How well do first-principles methods describe cubic perovskite SrCoO3 (Pm-3m)?

Lattice constant a. Calculations give 3.832 Å with DFT (PBE) and 3.775 Å with DFT (PBEsol). In the lab it is 3.829 Å (cubic perovskite), 3.855 Å (cubic perovskite) and 3.829 Å (diffraction).

Net moment. Calculations give 0.552 μB/atom with SCAN, 0.477 μB/atom with RPBE, 0.834 μB/atom with HSE06 hybrid DFT, 0.584 μB/atom with r2SCAN+U, 0.651 μB/atom with PBEsol+U, 0.604 μB/atom with r2SCAN meta-GGA, 0.653 μB/atom with PBE+U, 0.534 μB/atom with rSCAN, 0.584 μB/atom with LDA+U, 0.492 μB/atom with vdW-DF-C09, 0.496 μB/atom with DFT (PBEsol), 0.506 μB/atom with DFT (PBE), 0.512 μB/atom with optB88-vdW and 0.51 μB/atom with DFT-LDA. Measurements give 0.5 μB (saturation moment per atom, cubic perovskite).

Volume. Calculations give 11 Å³/atom with r2SCAN meta-GGA, 11.56 Å³/atom with SevenNet-l3i5 (machine-learned potential), 11.69 Å³/atom with MACE-MPA-0 (machine-learned potential), 11.13 Å³/atom with the RPA on the volume (on r2SCAN's orbitals), 10.76 Å³/atom with DFT (PBEsol), 11.52 Å³/atom with PET-OMat-S (machine-learned potential), 10.91 Å³/atom with rSCAN, 11.19 Å³/atom with r2SCAN+U, 10.83 Å³/atom with vdW-DF-C09 and 11.25 Å³/atom with DFT (PBE). Measurements give 11.23 Å³/atom (diffraction).

Density. Calculations give 5.74 g/cm³ with DFT (PBE), 5.77 g/cm³ with r2SCAN+U, 5.88 g/cm³ with r2SCAN meta-GGA and 5.998 g/cm³ with DFT (PBEsol). In the lab it is 5.605 g/cm³ (perovskite, from unit-cell volume).